Calculations on the (01-13) face of BiInS₂ in P-3m1 with r2SCAN+rVV10 yield a surface energy per unit area of 0.34 J/m².
With r²SCAN, we obtain for Ti3NbO7N in Cm a G-modulus of 56 GPa and a Young's modulus of elasticity of 154 GPa.
With r²SCAN, we obtain for CdInSbTe in R3m a volume of 35.3 Å3/atom.
Calculations on 3R-copper scandium oxide with HSE yield a calculated smallest direct gap of 3.68 eV, a mass density of 4.56 g/cm^3 and a ΔE vs. competing phases of -13 meV per atom. Experimentally, it has an optical gap of 3.88 eV (3-layer polytype, powder, UV-vis absorption spectra).
With r²SCAN, we obtain for Sr₃Ni₂O₆ in I4/mmm a G-modulus of 66 GPa and a Young's modulus of elasticity of 168 GPa.
Calculations on Ca₃SnTe₄ in Pm-3m with r2SCAN+rVV10 yield a mass density of 4.87 g/cm^3, a ΔE vs. competing phases of 6 meV per atom and a cohesion energy of 4.03 eV/atom.
Calculations on ReAlSi in P4/nmm with r2SCAN+rVV10 yield a heat of formation of -0.52 eV/atom.
With LDA, we obtain for BaPdCu in P-6m2 a heat of formation of -0.26 eV/atom.
Calculations on beta-antimony tetroxide in C2/c with Meep, on r2SCAN+rVV10 with the gap of HSE06 yield a wire-grid PER at 193 nm of 29.4 dB and a wire-grid transmittance T at λ = 193 nm of 25 %.
With r²SCAN, we obtain for the (10-1) face of HfNb₂O₇ in C2/c an ionization potential (IP) of 7.89 eV.
Calculations on the (100) face of goethite (iron oxyhydroxide) with r2SCAN+rVV10 yield an ionization potential (IP) of 6.11 eV.
Calculations on indium bismuthide (InBi) in P4/nmm with r²SCAN yield a bulk resistivity at room temperature of 49.0 μΩ·cm. In the lab, InBi (P4/nmm) shows a resistivity of 100 μΩ cm.